DFT results

Formula & Space group & System & measured & Method & Remark & Result \\
\hline
NaCa3Si2N5 & C2/c & - & - & r2SCAN & - & shear modulus 74 GPa; Young's modulus (Y) 181 GPa \\
BaBPO5 & P3221 & - & - & r2SCAN & - & density 4.19 g/cm3; energy relative to competing phases -21 meV atom⁻¹; crystal binding energy relative to isolated atoms 6.11 eV per atom \\
wolframite-type scandium niobate & - & - & optical gap 4.8 eV (from a fit with excitons, not a Tauc plot, at room temperature, by diffuse reflectance, on a powder) & HSE06 & - & calculated band-gap energy 5.14 eV \\
tetragonal MgGa2Te4 (1 0 1) & I-4 & - & - & r2SCAN & - & surface formation energy 0.43 J m⁻² \\
rhombohedral KZn4P3 (10-17) & R-3m & - & - & r2SCAN+rVV10 & - & surface formation energy 0.66 J m⁻² \\
trigonal YZr2N3 & P-3m1 & element: N & - & a learned potential, harmonic, on a structure that the potential relaxed and DFT didn't & - & lowest Γ-point optical phonon frequency from a machine-learned potential (negative if imaginary) 154 1/cm; MLIP highest zone-center phonon frequency without the non-analytical correction 522 1/cm; lowest vibrational wavenumber among modes that double the unit cell (machine-learned force field, negative when imaginary) 95 1/cm; largest imaginary phonon frequency from a machine-learning potential (given as negative, 0 if none) 0 1/cm; maximum phonon frequency (machine-learning potential) 548 1/cm; average vibrational frequency calculated with a machine-learned force field 340 1/cm \\
Zn8TeSe7 & F-43m & - & - & MPB, on r2SCAN with the gap of HSE06 & - & minimum wavelength for anomalous GVD in a waveguide 817 nm \\
hexagonal Y2In & P63/mmc & - & - & r2SCAN & - & shear modulus 30 GPa; Young's modulus (Y) 76 GPa \\
hexagonal Zr5Sn4 & P63/mcm & - & - & r2SCAN+rVV10 & - & ΔHf -0.69 eV per atom \\
cubic cesium sodium bismuth chloride (Cs2NaBiCl6) & Fm-3m & - & - & r2SCAN+rVV10 & - & ΔHf -1.94 eV per atom \\
orthorhombic LiCoMnO4 & Imma & - & - & r2SCAN & - & energy gain of noncollinear order over the lowest collinear state 0.0 meV per magnetic atom; frozen-geometry noncollinear (NCL) energy gain 0.0 meV per magnetic atom; energy lowering from the most stable planar or collinear to a non-coplanar spin structure 0.0 meV per magnetic atom; energy gain of the lowest magnetic state found (collinear or noncollinear) over the trial's own order 0.0 meV per magnetic atom; net magnetisation per magnetic atom with non-collinear spins allowed 0.00 μB; magnetization allowing for noncollinear spins 0.00 T \\
tetragonal SnSbO2Cl & I4mm & - & - & HSE06+D3 & - & magnetic moment per atom 0.00 μ_B/atom \\
monoclinic ordered Sr0.2Ca0.8O & C2/m & - & - & r2SCAN & - & electron-phonon coupling strength calculated with r2SCAN for 0.1 added electrons per atom 0.26; α²F-weighted log-average phonon energy from r2SCAN with 0.1 excess electrons per atom 33.6 meV; superconducting critical temperature Tc at an electron doping of 0.1 per atom (anisotropic theory, r2SCAN) 0.0 K; r2SCAN-calculated critical temperature for superconductivity at an electron doping level of 0.1 per atom 0.0 K \\
TlAs & P63mc & - & - & r2SCAN & - & average volume per atom 30.8 Å^3/atom \\
isoferroplatinum (FePt3) & - & - & - & r2SCAN+DMFT at 600 K with a fixed double counting & with mostly assumed scattering & S²σ (paramagnetic, DMFT, T = 600 K) 4.3 μW/(cm K²); electronic thermal conductivity κe in the paramagnetic state at 600 K from DMFT 36.3 W/mK \\
rhombohedral ordered BiSbTe1.5Se1.5 & R3m & - & - & HSE06 & - & calculated band-gap energy 0.56 eV \\
monoclinic GeSi2O6 & C2/c & - & - & r2SCAN & - & lattice thermal conductivity along the most conductive direction at room temperature (BTE, r2SCAN) 4.95 W/mK \\
monoclinic Tb5SnTe5 & Cm & element: Te & - & r2SCAN+rVV10, harmonic & - & square root of the one-axis MSD of tellurium atoms at 298 K from vdW-corrected r²SCAN 0.0953 Å \\
orthorhombic Y4C5 (2 0 1) & Pbam & - & - & r2SCAN+rVV10 & - & workfunction 2.52 eV \\
cubic Hf3SiO8 & P-43m & - & - & HSE06 & - & calculated smallest direct band-gap energy Eg,dir 6.07 eV; bandgap calculated with spin–orbit coupling (SOC) 6.03 eV \\
orthorhombic Nb5Rh & Cmmm & wavelength: 633, thickness: 10 & - & PBEsol & - & colour coordinate b* 7; chroma C* 7; fraction of incident solar radiation absorbed by a flat surface 29 %; luminous transmittance in daylight (10 nm film) 16 %; energy width of the hyperbolic regime 0.00 eV; reflectance difference between polarizations at 633 nm 6 points \\
CuV2O6 & P-1 & - & - & r2SCAN+U with independent particles and r2SCAN+U's gap & - & polarization anisotropy of the absorption onset 0.13 eV; ε∞ (IPA) 5.70; absorption coefficient at 589 nm 0.00 per μm \\
rhombohedral Li2Cu3Ge & R-3m & - & - & r2SCAN & - & shear modulus 41 GPa; Young's modulus (Y) 105 GPa \\
ScInS3 & Fddd & - & - & r2SCAN & - & average volume per atom 22.4 Å^3/atom \\
tetragonal In3Se4 (1 1 2) & I-42m & - & - & r2SCAN+rVV10 & - & surface formation energy 0.24 J m⁻² \\
Ge5Se6 & C2/m & - & - & r2SCAN+rVV10 & - & B0 48 GPa \\
orthorhombic Sr2Ga2S5 & Pbca & wavelength: 213, thickness: 2000, diameter: 80, bias: 5, gap: HSE06, bands: semilocal & - & AMSET (on r2SCAN's bands) & - & photodiode electron mobility μn 7.6 cm²/(V s); hole drift mobility in the photodiode 7.5 cm²/(V s) \\
triclinic Au2V2O7 & P-1 & - & - & Boltzmann equation in r2SCAN+U & - & r2SCAN+U BTE mode-averaged phonon linewidth normalized by frequency at room temperature 13.32 % \\
orthorhombic BaAu2SiSe4 & C2221 & - & - & r2SCAN+rVV10 & - & total (electronic + ionic) dielectric constant 11.9 \\
BaErAl3SiO3N4 & P63mc & - & - & r2SCANh & 4f levels left out & calculated smallest direct band-gap energy Eg,dir 3.91 eV; bandgap calculated with spin–orbit coupling (SOC) 3.89 eV \\
rhombohedral MgTiN2 & R-3m & - & - & r2SCAN & - & magnetic moment per atom 0.00 μ_B/atom \\
Sr6HfO8 & Fm-3m & temperature: 300 & - & HSE06 & - & HSE06 BTE lattice thermal conductivity κL in the best-conducting direction at room temperature 4.51 W/mK; κL,avg (300 K, isotopically pure, BTE, HSE06) 4.53 W/mK; four-phonon scattering rate normalized to the total rate for heat-carrying phonons at room temperature (BTE at the HSE06 level) 5.8 %; phonon MFP at 50% of cumulative κL at room temperature from the HSE06 Boltzmann transport equation 35.6 nm; κph(300 K) along a from HSE06 Boltzmann transport calculations 4.51 W/mK; κ_lat along the b axis at room temperature from the phonon Boltzmann equation in HSE06 4.51 W/mK \\